First-principles data

LuH3O3 [P63], +3% biaxial strain in the (11-20) plane by GGA-PBEsol -> average volume per atom 8.3 Å³ per atom
hexagonal Sn<sub>2</sub>SbCl [P-6m2] by LDA -> elastic stiffness constant C<sub>44</sub> 25.04 GPa, Poisson's ratio ν<sub>H</sub> in the Hill approximation 0.361, isotropic aggregate V<sub>P</sub> 3.339 km s⁻¹, transverse wave speed c<sub>T</sub> in a polycrystalline solid 1.556 km s⁻¹, θ<sub>D</sub> from the mean sound velocity 170.0 K
InGaTe<sub>2</sub>, free-standing 2D crystal by LDA (remark: doubtful) -> VBM depth below vacuum 5.50 eV
tetragonal BAlP<sub>2</sub> [P-4m2] by LDA -> calculated min. direct gap 0.626 eV
BaPbO3 [Imma], -0.5% uniaxial strain along [100] by GGA-PBEsol (remark: doubtful: the gap is so narrow that the bands may be inverted) -> harmonic average of the effective mass of holes over crystal directions 0.703 m0
hcp Fe [P6<sub>3</sub>/mmc], uniaxial [11-20] strain of -1.5% by GGA-PBE (remark: doubtful) -> mean density of states in a window of roughly ±0.2 eV centred on E<sub>F</sub> 1.270 states/eV per atom, avg. Fermi velocity v<sub>F</sub> 3.621 10⁵ m/s, energy relative to the unstrained structure 3.599 meV per atom, uniaxial tensile stress (negative in compression) -7.512 GPa
orthorhombic ReMn<sub>5</sub>Pt<sub>2</sub> [Amm2] by SCAN (remark: doubtful: it includes the strain energy of another functional's geometry) -> E<sub>form</sub> -0.07 eV per atom
Mg2CdPb [Pmm2], -2% biaxial strain in the (100) plane by GGA-PBE -> d<sub>max</sub> from Cd to its first coordination shell 3.427 Å, strain component in the direction normal to (100) 1.670 %
Pb2TiMnO6 [Fm-3m] by LDA (remark: not the ground state) -> total magnetic moment per atom 0.30 Bohr magnetons per atom
trigonal GeBi<sub>3</sub>SbSe<sub>7</sub> [P3m1] by rVV10 -> E<sub>form</sub> -0.33 eV per atom
triclinic RbFeB<sub>3</sub>O<sub>6</sub> [P-1] by PBE+U -> length of lattice vector a 7.129 Å, lattice constant b 7.131 Å, cell parameter along the c axis 7.312 Å
MoSeTe, free-standing 2D crystal, under an in-plane biaxial strain of +2.4% by GGA-PBEsol -> CBM effective mass 0.52 m0
trigonal HfZrN<sub>2</sub> [P3m1] by GGA-PBE -> calculated bandgap 0.00 eV
orthorhombic RuCo<sub>2</sub>PdSi<sub>8</sub> [Pmmm], under 4 GPa by GGA-PBEsol -> d<sub>max</sub> from Si to its first coordination shell 2.670 Å, dilatation ΔV/V -2.253 %
C54 TiGe2 [Fddd], -0.75% biaxial strain in the (001) plane by PET-OMat-S (machine-learned potential) -> average volume per atom 16.0 Å³ per atom [experimental value: unstrained TiGe2 (Fddd): volume = 15.97 Å³/atom (diffraction)]
orthorhombic Ta<sub>3</sub>Ge<sub>4</sub>Si<sub>2</sub> [C222], +2% [001] uniaxial strain, lateral dimensions fixed by PET-MAD-S 1.6 (machine-learned potential) -> energy relative to the unstrained structure 6.575 meV per atom, uniaxial tensile stress (negative in compression) 6.670 GPa